Calculated properties

Compound  Space group  Case  Functional  Remark  Highest phonon wavenumber at q = 0 (without LO–TO splitting) [cm-1]  experiment
CdSbP  C2  ε_[100] = +0.5%, uniaxial  GGA-PBEsol  without LO-TO splitting  417  -
Ta3HfP4  Pm-3m  -  GGA-PBEsol  without LO-TO splitting  380  -
Zn4YCd  P6/mmm  -  HISS  without LO-TO splitting  200  -
Be4Zn4S7Se  P3m1  -  GGA-PBEsol  without LO-TO splitting  619  -
cubic calcium fluoride  -  relaxed from Immm  r2SCAN meta-GGA  without LO-TO splitting  331  highest zone-centre phonon = 320 cm⁻¹ (fluorite, Raman spectroscopy)
Rb2AuAgTe2  C2/m  -  r2SCAN meta-GGA  without LO-TO splitting  217  -
hafnium silicate (HfSiO4)  P-421m  -  r2SCAN meta-GGA  without LO-TO splitting  888  HfSiO4 (I41/amd): highest zone-centre phonon = 1018 cm⁻¹ (Raman spectroscopy)
chalcopyrite copper gallium sulfide  -  ε_biax = +1.5% in the (001) plane  GGA-PBEsol  without LO-TO splitting  349  unstrained CuGaS2 (chalcopyrite, I-42d): highest zone-centre phonon = 372 cm⁻¹ (Raman spectroscopy)
LaCsO2  R-3m  -  SG4  without LO-TO splitting  407  -
ZnMgS2  I-42d  at p = 1 GPa  GGA-PBEsol  without LO-TO splitting  361  -
BeHgMgS3  Imm2  ε_biax = -1.5% in the (001) plane  HSE06 hybrid DFT  without LO-TO splitting  552  -
PtFe7  Im-3m  cell parameters taken from Fe7Ni  HSE06 hybrid DFT  without LO-TO splitting  317  -
In3Ga2P2Sb3  R3m  -  PET-OMAD-S (machine-learned potential)  without LO-TO splitting  310  -
germanium diselenide (GeSe2)  R-3m  -  HSE06+D3(BJ)  doubtful: it relaxed to a cell whose proportions differ from the given one's by over 8%; without LO-TO splitting  313  -
In2AuSrGe  I4mm  ε_[110] = +0.5%, uniaxial  PET-OMat-S (machine-learned potential)  without LO-TO splitting  182  -
Al2VF4  I4/mmm  cell parameters taken from VTl2F4  MACE-MPA-0 (machine-learned potential)  without LO-TO splitting  778  -